DFT results

tetragonal germanium disulfide (GeS$_{2}$) (space group P4$_{2}$/nmc, No. 137); r2SCAN+D3(BJ); formation enthalpy: -0.4 eV/atom [lab value: GeS2 (P21/c): formation enthalpy = -125 kJ/mol (at 298 K, by fluorine bomb calorimetry)]
tetragonal VMoN (space group P4/nmm, No. 129); WC; formation enthalpy: -0.9 eV/atom
orthorhombic Cu$_{2}$ZnGeSe$_{2}$Te$_{2}$ (space group Fmm2, No. 42); r²SCAN; formation enthalpy: -0.3 eV/atom
In3GaP3Sb (space group Cm); LDA (remark: doubtful: it includes the strain energy of another functional's geometry); formation enthalpy: -0.1 eV/atom
tetragonal Cu$_{3}$AsS$_{4}$ (space group I-42m, No. 121); BEEF-vdW (remark: doubtful: it includes the strain energy of another functional's geometry); formation enthalpy: -0.2 eV/atom [lab value: Cu3AsS4 (phase not stated): formation enthalpy = -172.2 kJ/mol (298 K, EMF)]
AuMgCu2 (space group P4/mmm); GGA-PBEsol; formation enthalpy: -0.2 eV/atom
cubic Cu$_{2}$C (space group Fm-3m, No. 225); HSE; formation enthalpy: 1.1 eV/atom
monoclinic ordered Ge$_{0.5}$Sn$_{0.5}$S$_{0.5}$Se$_{0.5}$ (space group Cm, No. 8); SevenNet-0 (machine-learned potential) (remark: doubtful: it relaxed to a cell whose proportions differ from the given one's by over 8%); formation enthalpy: -0.3 eV/atom
B4N3P (space group Pm); LDA (remark: doubtful: it includes the strain energy of another functional's geometry); formation enthalpy: -1.0 eV/atom
cubic Au$_{3}$VTe$_{4}$ (space group P-43m, No. 215); TM; formation enthalpy: -0.1 eV/atom
rhombohedral Hf$_{2}$VC$_{2}$ (space group R-3m, No. 166); r2SCAN+D3(BJ); formation enthalpy: -0.7 eV/atom
ZnYSn2 (space group I4/mmm); GGA-PBEsol; formation enthalpy: -0.5 eV/atom
hexagonal LaNiAs (space group P6$_{3}$/mmc, No. 194); GGA-PBEsol; formation enthalpy: -1.1 eV/atom
orthorhombic CoPdNi$_{4}$ (space group Cmmm, No. 65); r²SCAN; formation enthalpy: 0.0 eV/atom
CaNiC2 (space group Amm2); GGA-PBEsol; formation enthalpy: -0.2 eV/atom
V2Co3Ni (space group Cmmm); GGA-PBEsol; formation enthalpy: -0.2 eV/atom
triclinic FrCsBr$_{2}$Cl$_{2}$ (space group P-1, No. 2); PET-MAD-S 1.6 (machine-learned potential); formation enthalpy: -1.6 eV/atom
tetragonal W$_{2}$MoPt (space group P4/mmm, No. 123); MS2 (remark: doubtful: it includes the strain energy of another functional's geometry); formation enthalpy: 0.0 eV/atom
tetragonal ordered Si$_{3}$Mo$_{0.5}$W$_{0.5}$Co$_{2}$ (space group I4/mmm, No. 139); LDA (remark: doubtful: it includes the strain energy of another functional's geometry); formation enthalpy: -0.4 eV/atom
hexagonal Al$_{3}$AsSb$_{2}$ (space group P6$_{3}$mc, No. 186); r²SCAN; formation enthalpy: -0.3 eV/atom
rhombohedral SrMgCuZn (space group R3m, No. 160); WC; formation enthalpy: -0.1 eV/atom
cubic Nb$_{3}$Sb (space group Pm-3n, No. 223); PET-OMAD-S (machine-learned potential); formation enthalpy: -0.3 eV/atom
monoclinic ordered Ba$_{0.5}$Ca$_{0.5}$As$_{6}$ (space group Pm, No. 6); PET-OMat-S (machine-learned potential); formation enthalpy: -0.2 eV/atom
monoclinic LaHgHfAs$_{3}$ (space group P2$_{1}$/m, No. 11); MACE-MPA-0 (machine-learned potential); formation enthalpy: -0.8 eV/atom
rhombohedral CaAuZn$_{2}$ (space group R3m, No. 160); WC; formation enthalpy: -0.4 eV/atom
Pt3Al (space group I4/mcm); r²SCAN; formation enthalpy: -0.7 eV/atom [lab value: Pt3Al (P4/mbm): formation enthalpy = -280 kJ/mol (quoted from the de Boer 1988 and Pretorius 1991 compilations)]
ScNiAs (space group F-43m); r²SCAN; formation enthalpy: -1.1 eV/atom
rhombohedral In$_{2}$Al$_{5}$Sb$_{7}$ (space group R3m, No. 160); r²SCAN; formation enthalpy: -0.2 eV/atom
monoclinic InGaPBi (space group Cc, No. 9); HSE; formation enthalpy: -0.2 eV/atom
orthorhombic TiIr (space group Cmmm, No. 65); r²SCAN; formation enthalpy: -1.0 eV/atom
FeCoS2 (space group P-4m2); HSE (remark: doubtful: it includes the strain energy of another functional's geometry); formation enthalpy: 0.0 eV/atom
trigonal Zr$_{2}$NbN$_{3}$ (space group P-3m1, No. 164); GGA-PBEsol; formation enthalpy: -1.7 eV/atom